Calculated properties

orthorhombic CuCaSi2 (Cmcm) by GGA-PBEsol → volume 17.9 Å³ per atom
rhombohedral Sc8As3PSe4 (R-3m) by r²SCAN → volume 20.3 Å³ per atom
tetragonal lanthanum tantalate (I4_1/a) by GGA-PBEsol → volume 13.8 Å³ per atom; vs measured: LaTaO4 (Cmc21): volume = 13.61 Å³/atom (diffraction)
Ca3HfZr2N6 (C2/m) by GGA-PBEsol → volume 12.9 Å³ per atom
orthorhombic In3Se2S2 (Imma) by PET-MAD-S 1.6 (machine-learned potential) → volume 25.8 Å³ per atom
tetragonal ordered V2Se0.75S0.25 (I4mm) by rev-vdW-DF2 → volume 15.4 Å³ per atom
tetragonal Pb3Mg4Ba4Ge (I4mm) by GGA-PBEsol → volume 31.8 Å³ per atom
tetragonal CuRu4Ti5 (P4/m) by r²SCAN → volume 14.4 Å³ per atom
orthorhombic Ni5PdFe4 (Pmmm) by SevenNet-l3i5 (machine-learned potential) → volume 11.7 Å³ per atom
monoclinic ZnAgCuGeSe4 (C2) by GGA-PBEsol → volume 22.9 Å³ per atom
Zn2MnNbO6 (P1) by r²SCAN → volume 10.7 Å³ per atom
CsTl2NbTeSe3 (Cm) by GGA-PBEsol → volume 33.7 Å³ per atom
monoclinic Cu2NiCo (C2/m) by r²SCAN → volume 11.2 Å³ per atom
Hf3Ru2NiGa2Al (Amm2) by GGA-PBEsol → volume 16.0 Å³ per atom
orthorhombic AlAuTi (Cmcm) by HSE → volume 16.2 Å³ per atom
monoclinic Cd6S2SeTe3 (Cm) by HSE → volume 30.7 Å³ per atom
LiYI2Br2 (P2/m) by rev-vdW-DF2 → volume 33.0 Å³ per atom
orthorhombic IrY3O (Cmcm) by SevenNet-l3i5 (machine-learned potential) → volume 20.2 Å³ per atom
In4Bi2SeS7 (Cm) by r²SCAN → volume 26.5 Å³ per atom
monoclinic Mo3Ti4 (C2/m) by PET-MAD-S 1.6 (machine-learned potential) → volume 16.1 Å³ per atom
monoclinic Bi4Sb2Se9 (C2/m) by r2SCAN+D3(BJ) → volume 28.9 Å³ per atom
trigonal ordered Ga0.5Al0.5As (P-3m1) by MACE-MPA-0 (machine-learned potential) → volume 19.1 Å³ per atom
orthorhombic Al2Ga2P3As (Cmm2) by GFN1-xTB (tight binding) → volume 22.0 Å³ per atom
orthorhombic Au3Y (Pmmn) by GGA-PBEsol → volume 19.1 Å³ per atom
rhombohedral SrHgO2 (R-3m) by r2SCAN+D3(BJ) → volume 19.9 Å³ per atom; vs measured: SrHgO2 (P3221): volume = 20.14 Å³/atom (diffraction)
orthorhombic BiZnCu (Cmcm) by r2SCAN+D3(BJ) → volume 19.8 Å³ per atom
orthorhombic Pb2SrSe3 (Immm) by PET-OMat-S (machine-learned potential) → volume 30.6 Å³ per atom
Nb3Te2 (I4/mmm) by r2SCAN+D3(BJ) → volume 22.2 Å³ per atom
MnPt7Si2 (I4/mmm) by PET-OMat-S (machine-learned potential) (remark: not the ground state) → volume 15.6 Å³ per atom
cubic SrBaGe (F-43m) by HSE → volume 40.9 Å³ per atom
orthorhombic Pd4Cu2TiY (Pmm2) by r²SCAN → volume 15.5 Å³ per atom
tetragonal MnSc2Ge2 (P4/mbm) by PET-OMat-S (machine-learned potential) (remark: not the ground state) → volume 17.6 Å³ per atom